Compound & Symmetry & lab value & Functional & Result \\
\hline
Pb$_{2}$TeI$_{2}$ & R$\bar{3}$m & - & r2SCAN+rVV10 & mean atomic volume 39.1 Å^3/atom \\
AgCdP & F$\bar{4}$3m & - & r2SCAN, with independent particles & k$_{film}$(248 nm) 2.65; film n at 248 nm 2.13 \\
Mg$_{2}$Cr$_{2}$VO$_{2}$(PO$_{4}$)$_{3}$ & P1 & - & r2SCAN+U & formation energy per atom -2.57 eV per atom \\
AgAlSi$_{2}$P$_{4}$ & Pmn2$_{1}$ & - & HSE06+D3 & formation energy per atom -0.27 eV per atom \\
BiV$_{3}$O$_{9}$(100) slab & C2/c & - & r2SCAN+rVV10 & ionisation energy 6.28 eV \\
La$_{2}$Pt$_{2}$O$_{7}$ & Fd$\bar{3}$m & - & r2SCAN meta-GGA & G-modulus 78 GPa; tensile modulus 206 GPa \\
nickel oxide & Fm$\bar{3}$m & highest zone-centre phonon 399 cm⁻¹ (at room temperature, by infrared reflectivity, on a single crystal) & r2SCAN+U+rVV10 & position of the strongest infrared absorption line 400 cm-1; I$_{IR}$ of the most intense line 1100 km/mol per formula unit; total IR intensity per unit volume 60.71 km/mol per Å³; strongest IR peak intensity normalized to the sum of all IR intensities 100 %; highest zone-centre vibrational wavenumber excluding the longitudinal-optical (LO) shift 400 cm-1 \\
Ra$_{5}$ThAu$_{2}$Hg$_{2}$ & P4/mmm & - & DFT (PBEsol) & formation energy per atom -0.36 eV per atom \\
Ni2O3 & P2/m & Ni2O3 (phase not stated): density 4.83 g/cm³ & r2SCAN+U & ρ 5.44 g/cm³; formation energy with respect to competing phases 80 meV per atom \\
CoAl$_{3}$O$_{6}$ & R3 & - & r2SCAN meta-GGA & formation energy per atom -2.80 eV per atom \\
MgAl$_{3}$GeN$_{5}$ & Pmn2$_{1}$ & - & r2SCAN meta-GGA & formation energy per atom -1.26 eV per atom \\
yttrium orthoaluminate & P6$_{3}$cm & YAlO3 (orthorhombic, Pnma): density 5.35 g/cm³ (single crystal, undoped) & r2SCAN meta-GGA & ρ 4.66 g/cm³; formation energy with respect to competing phases 98 meV per atom; cohesion energy 6.79 eV per atom \\